With PBEsol+U, we obtain for Sr3Sn2O7 (I4/mmm) a calculated energy gap of 2.0 eV.
Calculations on a freestanding sheet of InBiSb4Se6Te3 (biaxial strain ε_∥ = +1.2%) with PBEsol yield a calculated energy gap of 0.6 eV.
Calculations on HfSSe (P3m1) with PBE+D3(BJ) yield a calculated energy gap of 0.5 eV.
With PBE+D3, we obtain for ordered AlP0.5Sb0.5 (P-4m2) ([100] axis strained uniaxially by -1.2%) a calculated energy gap of 0.5 eV.
With HSE06@PBE, we obtain for a freestanding sheet of In3Se2S (biaxial strain ε_∥ = +1%) a calculated energy gap of 2.1 eV.
Calculations on CSi7 (Amm2) ((100) biaxial strain, ε = +2.4%) with WC yield a calculated energy gap of 0.0 eV.
Calculations on WMoS3Se (P3m1) ((0001) biaxial strain, ε = +0.5%) with GFN1-xTB (tight binding) yield a calculated energy gap of 1.2 eV.
Calculations on Ru3NiRh2Al6 (Cmmm) with r2SCAN yield a calculated energy gap of 0.0 eV.
With HSE06@PBE, we obtain for PbB2GeO6 (R-3) a calculated energy gap of 5.2 eV.
With PBE, we obtain for Li2BiSbO6 (R3) a calculated energy gap of 1.8 eV.
With HSE06@PBE, we obtain for zirconium disulphide (P21/c) ([001] axis strained uniaxially by +0.75%) a calculated energy gap of 1.6 eV. When unstrained ZrS2 (1T, P-3m1) is measured, the band gap is 1.68 eV.
Calculations on CdHgZnS3 (P3m1) with PBE yield a calculated energy gap of 0.6 eV.
Calculations on LiAlZr2O6 (Pmm2) with PBE0@PBE yield a calculated energy gap of 4.6 eV.
With LDA, we obtain for GeSb2Se4 (I-4m2) (at 4 GPa) a calculated energy gap of 0.0 eV.
Calculations on Ge3Si (Cm) with HSE06@PBE yield a calculated energy gap of 0.9 eV.
Calculations on PdPt2Ni2 (Imm2) (in the CoPt2Ni2 lattice) with PBEsol yield a calculated energy gap of 0.0 eV.
With B3LYP, we obtain for ZrSn3O8 (P2) a calculated energy gap of 4.1 eV.
With r2SCAN, we obtain for Na2Be2O3 (P21/c) a calculated energy gap of 5.2 eV.
Calculations on Hg4SbB3O10 (Cm) with PBE+D4 yield a calculated energy gap of 1.4 eV.
With PBE, we obtain for Pb7S4Se3 (R-3m) (ε = +2.25% along [0001], all other strain components zero) a calculated energy gap of 0.4 eV.
With HSE06@PBE, we obtain for ordered Sn0.5Si0.5C (P3m1) a calculated energy gap of 1.9 eV.
Calculations on BaSrTi2O6 (Fm-3m) with GLLB-SC yield a calculated energy gap of 3.8 eV. In the lab, BaSrTi2O6 (alloy, Pm-3m) shows a band gap of 3.46 eV (film, optical absorption edge).
Calculations on A-type gadolinium sesquioxide with HSE06 (remark: doubtful: the k-points may have missed a band edge, or a crossing of bands) yield a calculated energy gap of 5.5 eV. Experimentally, Gd2O3 (Ia-3) has a band gap of 5.2 eV.
With PBEsol, we obtain for HgCd3S2Se2 (P3m1) (+3% biaxial strain in the (0001) plane) a calculated energy gap of 0.2 eV.